hybrid DFT (HSE06) gives Hf2Si (No. 140) (remark: without LO-TO splitting) a highest zone-center phonon frequency of 348 cm-1. r2SCAN+D3(BJ)-ATM predicts that Ba2YLuO5 (No. 1) has a calculated band gap of 2.8 eV. DD-RSH-CAM predicts that columbite-type MgNb2O6 has a calculated smallest direct gap of 6.424 eV. In experiments on MgNb2O6 (Pbcn), the optical gap is 4.2 eV (single crystal, 15 K, optical absorption edge). PET-OMat-S (machine-learned potential) predicts that SrCaGe2Se4 (P2/m) has a volume of 26 Å³/atom. revTPSS gives Sr2CuAg3Te4 (No. 21) (remark: doubtful: it includes the strain energy of another functional's geometry) a formation energy of -0.6 eV/atom. r2SCAN+D3(BJ) predicts that TaWS4 (No. 187) has a density of states within about 0.2 eV of the Fermi level of 0.379 states/eV per atom. r2SCAN+D3(BJ) predicts that K2MgGeSe4 (No. 121) has a mean electronic relative permittivity of 4.681, a long-wavelength refractive index (mean over directions) of 2.163 and a birefringence (extraordinary less ordinary index) of 0.163. hybrid DFT (HSE06) gives Al4PAsSb2 (No. 38) a calculated band gap of 1.3 eV. GFN1-xTB (tight binding) predicts that pyrite-type TiO2 (Pa-3) has a volume of 9 Å³/atom. Measurements on TiO2 (P42/mnm) find a volume of 10.41 Å³/atom (diffraction). hybrid DFT (HSE06) predicts that Cs4PI (C2/m) has a calculated band gap of 0.4 eV. BEEF-vdW gives La2CoGa (No. 160) (remark: doubtful: it relaxed to a cell whose proportions differ from the given one's by over 8%) a calculated band gap of 0.0 eV. DFT (LDA) predicts that SnSi4C (No. 44) (under 12 GPa) has a density of states within about 0.2 eV of the Fermi level of 0.217 states/eV per atom. DFT (PBEsol) predicts that YMgPd6 (P4/mmm) has a volume of 16 Å³/atom. r2SCAN+SOC predicts that AgSc4AlSe8 (P-42m) has a calculated smallest direct gap of 1.938 eV. DFT (r2SCAN) gives Co2NbSi2 (No. 139) (using the Co2HfSi2 cell parameters) a density of states within about 0.2 eV of the Fermi level of 0.548 states/eV per atom. DFT (PBEsol) predicts that half-Heusler LiZnAs has a shear modulus (Hill average) of 44.04 GPa, a Young's modulus (Hill average) of 106.3 GPa, an elastic constant C11 of 110.2 GPa, an elastic constant C12 of 35.65 GPa and an elastic constant C44 of 49.23 GPa. MACE-MPA-0 (machine-learned potential) predicts that Ti3V3C2N4 (No. 156) has a lowest optical phonon at the zone centre (negative if imaginary) of 96.45 cm⁻¹. vdW-DF3-opt1 predicts that ReMoS3Te (No. 156) (under 6 GPa) has a calculated band gap of 0.0 eV. DFT (r2SCAN) gives NiCuAg3 (Cm) (at 16 GPa) (remark: without LO-TO splitting) a highest zone-center phonon frequency of 241 cm-1. DFT (PBEsol) gives KNa2TlBrCl3 (No. 6) ((001)-plane biaxial strain: +3%, cell clamped out of plane) an energy relative to the unstrained cell of 6.536 meV/atom and a mean in-plane stress, positive in tension of 1.193 GPa. DFT (r2SCAN) gives AgAlSiTeSe3 (No. 1) a mean distance from Se to its 3 nearest neighbours of 2.466 Å. AM05 gives ZrAgAl (No. 187) a formation energy of -0.3 eV/atom. AM05 gives BaLaI5 (No. 15) a formation energy of -1.9 eV/atom. hybrid DFT (HSE06) gives WP (No. 187) a calculated band gap of 0.0 eV. In the lab, WP (B31, Pnma) shows a band gap of 0 eV (a metal, no gap).